## Ba2SrCaTe4 in P2/m, Br substituting for Te (next to 3 Ba, 2 Ca and 1 Sr), 1 in 16
r²SCAN results
substitution energy: 0.13 eV

## Rh₃Cu₇ in C2/m, (110) face, 14.1 Å film
WC results
work function: 4.61 eV

## CuZn₂Al in Pmmn
LDA results
remark: doubtful: it includes the strain energy of another functional's geometry
energy of formation: -0.08 eV/atom

## VTaO4 in P2/c, neutral Ta interstitial, 24-atom cell, from the pure elements
PBEsol results
remark: doubtful
defect formation energy: 0.26 eV

## Al₂SnWO₈ in Cm, bismuth replacing tin (Bi_{Sn}), 1 in 4
HSE06 results
theoretical widest gap near the Fermi level: 1.523 eV
theoretical gap between filled and empty levels: 1.229 eV
net spin moment of the cell: 1 μB
largest spin moment on one atom: 0.182 μB

## Hf₆PtSn in Pm-3, iron replacing platinum (Fe_{Pt}), 1 in 4
r²SCAN results
remark: doubtful
density of states within about 0.4 eV of the Fermi level: 0.955 states/eV per atom
net spin moment of the cell: 0.618 μB
largest spin moment on one atom: 2.872 μB

## ZnAlAsS in R3m, (11-20) surface, 7.8 Å film
HSE06 results
ionization energy: 6.20 eV

## LaSc₅Zn₄, film with its surfaces parallel to the (101) planes, about 10 Å thick (on the ordered crystal's own axes), with Mg for the outermost Sc
r²SCAN results
density of states within about 0.2 eV of the Fermi level: 0.927 states/eV per atom

## ScZr₂Al in P4/mmm, neutral interstitial nitrogen (Nᵢ), 32-atom cell
PBEsol results
density of states within about 0.4 eV of the Fermi level: 0.888 states/eV per atom

## BaPdO₃ in C2/m, (010) face, 11.3 Å film
r2SCAN+D3(BJ) results
theoretical band gap: 1.25 eV

## Nb₅PdSe₈ in Pm, far pair
PET-OMat-S (machine-learned potential) results
interaction energy of the pair (negative for attraction): -0.002 eV

## CaNb₂Ir₂ in I4/mmm
r²SCAN results
elastic Debye temperature: 288.3 K

## Ta₂RuFe₃ in P6₃/mmc
MACE-MPA-0 (machine-learned potential) results
bulk modulus: 204 GPa

## Sc₆Al₂CO in Fm-3m, neutral interstitial aluminum (Alᵢ), 30-atom cell, from the pure elements
HSE06 results
remark: doubtful: it includes the strain energy of another functional's geometry
defect formation energy: 3.69 eV

## V₃Mo₂Ru in Cmmm, (010) face, 6.4 Å film
PBEsol results
work function: 4.76 eV

## Ba₂Pt₅Ga₄ in Fmmm, silicon replacing gallium (Si_{Ga}), 1 in 12
PET-OMAD-S (machine-learned potential) results
substitution energy: -0.24 eV

## SnGeSiO₆ in P312
r2SCAN+rVV10 results
remark: doubtful: it includes the strain energy of another functional's geometry
energy of formation: -2.30 eV/atom

## Cu₃Sn in P6₃/mmc, (11-20) face, 8.2 Å film
r2SCAN+SOC results
theoretical band gap: 0.00 eV
experiment: bulk Cu3Sn (Cmcm): band gap = 0 eV (metallic, no gap)

## W2PdPt5 in C222
MACE-MPA-0 (machine-learned potential) results
transverse speed of sound in a polycrystal: 2.393 km/s
elastic Debye temperature: 320.8 K

## tetradymite-type Sb2SeTe2 in R-3m, Lu substitutional on Sb, 1 out of 14
HSE06+D3 results
lattice constant a: 4.178 Å
lattice constant c: 30.42 Å
mean distance from the doped site to its 6 nearest neighbours: 2.927 Å
change in volume per atom: 0.582 %

## Ca₂CdAsBi in Cmc2₁
LDA results
theoretical smallest direct gap: 0.281 eV

## SrHg₂In₂ in I4/mmm, (100) face, 4.6 Å film
r²SCAN results
remark: doubtful
density of states within about 0.2 eV of the Fermi level: 0.694 states/eV per atom

## La₂O in P4/mmm, (110) face, 10.2 Å film
r²SCAN results
work function: 2.47 eV

## MgLa₉Sn₂ in P4/mmm, neutral vacant tin site (Va_{Sn}), 24-atom cell, from the pure elements
r²SCAN results
defect formation energy: 3.99 eV